Crystal & Space group & System & Functional & Remark & Result & expt. \\
\hline
zirconium molybdenum germanide (Zr4MoGe3) & I4/mcm, #140 & - & r²SCAN & - & formation energy per atom -0.76 eV per atom & - \\
Zn2SSe & I-42d, #122 & - & PET-OMat-S (machine-learned potential) & - & G_VRH 30.76 GPa; E_VRH 79.12 GPa; single-crystal elastic constant C11 87.40 GPa; single-crystal elastic constant C12 48.65 GPa; single-crystal elastic constant C13 48.90 GPa; single-crystal elastic constant C33 87.06 GPa & - \\
Co2Ni2Cu3 intermetallic & Imm2, #44 & - & r²SCAN & - & average volume per atom 11.0 Å³ per atom & - \\
Sr2Bi2O2Se3 & C2/m & +3% biaxial strain in the (001) plane, other dimensions held & HSE & - & calculated direct gap E_g,dir 1.762 eV; strain energy 12.73 meV per atom; average in-plane stress (σ_xx + σ_yy)/2 (tensile > 0) 2.494 GPa & - \\
Zr2PtPd intermetallic & P2_1/m, #11 & at the lattice parameters of Zr2PtNi & r²SCAN & - & calculated E_gap 0.00 eV & - \\
lithium niobium vanadium sulfide (Li2NbVS4) & P-6m2, #187 & - & r²SCAN & without LO-TO splitting & top zone-centre optical mode 466 1/cm & - \\
KRhF6 & R-3 & +2% biaxial strain in the (10-10) plane & r²SCAN & - & average volume per atom 14.5 Å³ per atom & - \\
rubidium thallium mercury antimonide (RbTlHg2Sb2) & P-3m1, #164 & - & GGA-PBEsol & - & G_VRH 12.02 GPa; E_VRH 31.19 GPa; single-crystal elastic constant C11 66.41 GPa; single-crystal elastic constant C12 39.31 GPa; single-crystal elastic constant C13 15.19 GPa; single-crystal elastic constant C33 19.35 GPa & - \\
BaSr2GaO4F & I4/mcm & - & r²SCAN & - & average volume per atom 15.2 Å³ per atom & - \\
zinc-blende SiSn & - & - & r²SCAN & without LO-TO splitting & top zone-centre optical mode 349 1/cm & - \\
BeZn3TeS3 & Imm2, #44 & ordered Cm structure with 42% unlike-atom pairs & PET-MAD-S 1.6 (machine-learned potential) & - & compression modulus 69 GPa & - \\
PtAg3 intermetallic & P6_3/mmc, #194 & P63/mmc starting geometry & PET-OMAD-S (machine-learned potential) & - & G_VRH 23.50 GPa; E_VRH 66.37 GPa; total energy with respect to the I4/mmm structure 166.2 meV per atom; VRH Poisson's ratio 0.412; longitudinal wave velocity of the polycrystalline aggregate 3.598 km/s; polycrystalline transverse sound velocity 1.392 km/s & - \\
In3GaN2As2 & Cm, #8 & - & GGA-PBEsol & - & formation energy per atom -0.05 eV per atom & - \\
rock-salt TlCl & Fm-3m & - & GW (G₀W₀@r2SCAN) & - & calculated E_gap 3.74 eV & TlCl (cubic, Pm-3m): band gap = 3.2 eV \\
Al2Mo5 & C2/m & - & PET-OMAD-S (machine-learned potential) & - & minimum optical phonon frequency ω_min at the Γ point (imaginary modes negative) 121.0 1/cm & - \\
Pd2Sn3 intermetallic & P6_3/mmc, #194 & - & rMS-RPBEl & - & formation energy per atom -0.50 eV per atom & - \\
C2H8MgN2O4Te2 & P2_1/c, #14 & pressure: 8 GPa & rVV10 & doubtful & hole effective mass m_h* harmonically averaged over directions 0.908 m_0 & - \\
Ta3Si5C8 & P3m1, #156 & - & PET-OMat-S (machine-learned potential) & - & minimum optical phonon frequency ω_min at the Γ point (imaginary modes negative) 42.85 1/cm & - \\
calcium scandium oxide (Ca2Sc2O5) & P4/mmm, #123 & - & GGA-PBEsol & - & formation energy per atom -3.19 eV per atom & - \\
Y3ZrRh4 & P4/mmm & -1% biaxial strain in the (001) plane & r²SCAN & - & a-axis length 3.316 Å; cell length c 13.97 Å; mass density 8.316 g/cm3; avg. NN distance r_NN 2.876 Å; shortest Y–neighbor distance in the first coordination shell 2.915 Å; largest Y–ligand distance in the first coordination shell 3.521 Å & - \\
Co8Al intermetallic & I4/mmm, #139 & spin polarization neglected & r²SCAN & - & calculated E_gap 0.00 eV & - \\
cadmium zinc oxide (CdZn3O4) & R-3m, #166 & - & GGA-PBEsol & doubtful: the gap is so narrow that the bands may be inverted & hole effective mass m_h* harmonically averaged over directions 0.752 m_0 & - \\
C4H6S2 & Fdd2, #43 & - & PBEsol+D3(BJ) & doubtful: it relaxed to a cell whose proportions differ from the given one's by over 8% & hole effective mass m_h* harmonically averaged over directions 3.585 m_0 & - \\
TiMnO3-II & - & - & rigid-ion Morse (force field) & - & average volume per atom 10.8 Å³ per atom & TiMnO3 (R-3): volume = 10.89 Å³/atom (diffraction) \\
Sc2AsSb & R-3m, #166 & - & HSE & doubtful: it includes the strain energy of another functional's geometry & formation energy per atom -1.35 eV per atom & - \\
hafnium niobium molybdenum sulfide (HfNbMoS6) & R3, #146 & - & LDA & not the ground state & net magnetic moment μ 0.00 μB per atom & - \\
rubidium sodium bromide (Rb2Na3Br5) & C2/m, #12 & -0.5% [001] uniaxial strain & r²SCAN & - & largest Na–ligand distance in the first coordination shell 3.058 Å; ⟨ε_⊥⟩ 0.147 % & - \\
rubidium strontium rhodium fluoride (RbSrRhF6) & F-43m, #216 & - & HSE & - & mass density 4.762 g/cm3; avg. NN distance r_NN 2.167 Å; a-axis length 8.163 Å; mean bond length between the Sr site and its 12 nearest neighbours 2.887 Å & - \\
Sn3GeSi10 & R3m, #160 & - & r2SCAN-L & doubtful: it includes the strain energy of another functional's geometry & formation energy per atom 0.12 eV per atom & - \\
B3NAs2 & P3m1, #156 & - & r²SCAN & - & DOS within ~0.4 eV of E_F 0.024 states/eV per atom & - \\
RbKBrI & P4/mmm, #123 & under biaxial strain of -1.6% in the (110) plane & PET-OMat-S+D3(BJ) (machine-learned potential) & - & average volume per atom 41.2 Å³ per atom & - \\
titanium manganese telluride (TiMnTe4) & C2/m, #12 & pressure: 2 GPa & MS1 & - & DOS within ~0.2 eV of E_F 0.382 states/eV per atom; degree of spin polarisation around E_F 54.89 %; maximum local spin moment 3.528 μ_B & - \\